Computed values

NaC6H3O4N2·2H2O(010) [#2] / r2SCAN meta-GGA / surface energy 0.2 J/m²
cubic VSrO3(211) [#221] / r2SCAN meta-GGA / work function 3.9 eV
V2Se [#129] / r2SCAN+rVV10 (remark: the magnetic order is undecided) / magnetic moment 0.0 μB per atom
FeGeO3 clinopyroxene / r2SCAN+U / density 5.11 g/cm³ / energy above competing phases 8 meV/atom
Rh2NiSr2(010) [#64] / DFT (PBEsol) / work function 2.3 eV
triclinic WCuO4, double counting: following, bands: pbesol, kelvin: 600 / PBEsol+DMFT at 600 K with no U on the anions / magnetic ions' share of the states at the poorer edge of the gap by DMFT, taken as 0 if there is no gap or a wide band sets it 36 %
Al5Mn(01-12) [#167] / r2SCAN meta-GGA / surface energy 1.2 J/m²
Bi2SiO5 [Cmc21] / DD-RSH-CAM with spin-orbit coupling / calculated band gap 4.7 eV
Sc2V4O9 [P-3c1] / HSE06 hybrid DFT / calculated band gap 2.5 eV
CaLi2I4 [#12] / HSE06 hybrid DFT / calculated least direct gap 5.09 eV / calculated band gap with spin-orbit coupling 4.73 eV
BaSeF [#12] / diffusion Monte Carlo on cohesion (with LDA's fixed nodes) / cohesive energy by diffusion Monte Carlo 4.68 eV per atom
Al4Mg2Si5O18 [#66] / r2SCAN meta-GGA / volume 13 Å³ per atom; vs experiment: volume 13.37 Å³/atom (diffraction)
CdAlSbTe [R3m] / the Wannier-Mott model (on r2SCAN's masses and permittivity) (remark: by the Wannier-Mott model) / calculated binding energy of the exciton that the optical gap counts 0.01 eV
As [I-43m] / the RPA on formation and cohesion (on r2SCAN's orbitals) / cohesive energy by the RPA 2.62 eV per atom / formation energy by the RPA 0.20 eV per atom; vs experiment: As (R-3m): cohesive energy 2.96 eV per atom (experimental); As (yellow): formation enthalpy 14.6 kJ/mol (298 K)
Th2AlC2 [I4/mmm] / r2SCAN meta-GGA / calculated band gap 0.0 eV
As2Se5 [#43] / r2SCAN+rVV10, harmonic / lowest optical phonon at Γ (negative if imaginary) by r2SCAN 27 cm⁻¹ / highest phonon at Γ without the LO shift by r2SCAN 299 cm⁻¹ / lowest phonon among the waves that double the cell (negative if imaginary) by r2SCAN 4 cm⁻¹ / most imaginary phonon (negative, or 0 if there is none) by r2SCAN -9 cm⁻¹ / top of the phonon spectrum by r2SCAN 301 cm⁻¹